Computed values

r²SCAN+rVV10 gives C₄I₈OY₉ in Pmmn, No. 59 a volume of 27 Å³/atom. Measurements on it find a volume of 27.47 Å³/atom (diffraction).

r²SCAN+rVV10 predicts that pyrite ferrous disulfide in Pa3̄, No. 205 has a volume of 13 Å³/atom. Experiment gives FeS2 (Pa-3) a volume of 13.25 Å³/atom (295 K, diffraction).

r²SCAN+rVV10 gives HgO₅Te₂ in P1̄, No. 2 a volume of 16 Å³/atom.

r²SCAN+rVV10 gives Cl₂CsISn in P4/mbm, No. 127 a volume of 37 Å³/atom.

r²SCAN gives LiMnP (lithium manganese phosphide) in P4/nmm, No. 129 a volume of 16 Å³/atom.

r²SCAN+rVV10 predicts that TlIrS₂ (thallium iridium sulfide) in R3̄m, No. 166 has a volume of 20 Å³/atom.

r²SCAN+rVV10 predicts that Na₂ZnTiSe₄ (sodium zinc titanium selenide) in I4̄2m, No. 121 (spin-unpolarized) has a volume of 23 Å³/atom.

r²SCAN+rVV10 gives AlSbSeZn in Pmn2₁, No. 31 a volume of 26 Å³/atom.

r²SCAN gives tarbuttite (zinc hydroxide phosphate) a volume of 11 Å³/atom. In experiments on it, the volume is 10.82 Å³/atom (diffraction).

PBEsol predicts that BaSn₃Sb₄ (barium tin antimonide) in Pm3̄m, No. 221 has a volume of 32 Å³/atom.

r²SCAN predicts that SrAuSn₃ intermetallic in I4mm, No. 107 has a volume of 28 Å³/atom.

r²SCAN predicts that Sr₃Ni₆Zn₂Ge (strontium nickel zinc germanide) in P3̄m1, No. 164 has a volume of 19 Å³/atom.